Computed values

- alpha-O, 1.5 GPa: HSE06+D3 (remark: doubtful: two programs disagree under rVV10) unit-cell parameter b 3.201 Å, average nearest-neighbor distance 1.208 Å
- C5H3ClN2O2 (P1): r2SCAN+D3(BJ) unit-cell parameter b 5.804 Å, unit-cell edge length c 6.999 Å, density 1.802 g cm⁻³, average nearest-neighbor distance 1.226 Å, smallest first-neighbour distance of hydrogen 1.081 Å, distance from hydrogen to the furthest atom in its first coordination sphere 1.084 Å [observed: a = 3.76, b = 5.864, c = 7.019 Å (single crystal, 100 K, single-crystal X-ray diffraction, on the paper's own axes)]
- orthorhombic SiSe2 (Ibam), 0.5 GPa: r2SCAN+D3(BJ) (remark: doubtful: two programs disagree under rev-vdW-DF2) unit-cell parameter b 9.494 Å [observed: SiSe2 (Ibam): b = 9.68 Å (quoted from Pearson's Handbook, on the paper's own axes)]